Mn2MoO5 (space group I4_1/amd)
functional: DFT (r2SCAN)
ΔHf: -2.00 eV per atom

(111)-oriented MnPdPt2 surface (space group P4/mmm)
functional: DFT (r2SCAN)
E_vac − EF: 4.98 eV

Bi2As2Se3 (space group R-3m)
functional: r2SCAN+D4
bulk elastic modulus: 36 GPa

TiW2O6 (space group Pnnm)
functional: r2SCAN+U
theoretical density: 8.39 g/cm³
E_compound − E_competing phases: 16 meV atom⁻¹

Zr3MoN6 (space group Pna2_1)
functional: DFT (r2SCAN)
theoretical density: 5.64 g/cm³
E_compound − E_competing phases: 111 meV atom⁻¹
cohesive energy: 6.43 eV per atom

FePO4 (space group C2)
functional: r2SCAN+U
average volume per atom: 16.4 Å^3/atom
measured: FePO4 (P3121): volume 13.66 Å³/atom (293 K, diffraction)

(001)-oriented GeSe2S surface (space group Pna2_1)
functional: DFT (r2SCAN)
γ_surf: 0.30 J/m²

CaCl2 (space group P4_2/mnm)
functional: the relaxation of a second structure type (r2SCAN)
shift in the uncorrected DFT energy gap on conversion to the CaF₂-type polymorph: -0.56 eV
(V_fluorite − V_initial)/V_initial: -12.0 %

SiSe (space group C2/m)
functional: r2SCAN+rVV10
average volume per atom: 26.3 Å^3/atom

YTiO3 (space group P-1)
functional: r2SCAN+U
net spin moment: 0.00 μB per atom
measured: YTiO3 (Pnma): saturation moment per atom 0.166 μB (single crystal)

MgZrCo4 (space group F-43m), double counting: fixed, bands: pbesol, kelvin: 600
functional: PBEsol+DMFT at 600 K with a fixed double counting
proportion of states on the magnetic ions at the poorer edge of the DMFT band gap, defined as 0 if the gap is absent or set by a broad band: 0.00 %

Al2SnSi2 (space group P6_3/mmc)
functional: DFT (r2SCAN)
ΔHf: 0.23 eV per atom

CaYH4 (space group P4/mmm)
functional: DFT (r2SCAN)
ΔHf: -0.70 eV per atom

NiAs-type FeSb
functional: DFT (r2SCAN)
theoretical density: 7.99 g/cm³
E_compound − E_competing phases: 90 meV atom⁻¹
cohesive energy: 3.52 eV per atom
total DOS at the Fermi energy: 0.51 per eV per atom
measured: density 8.05 g/cm³ (hexagonal, X-ray diffraction)

Cu3Pd(P2O7)2 (space group P1)
functional: r2SCAN+rVV10
rigidity modulus: 43 GPa
E-modulus: 110 GPa

Y2GeTe4 (space group C222)
functional: r2SCAN+rVV10
ΔHf: -1.20 eV per atom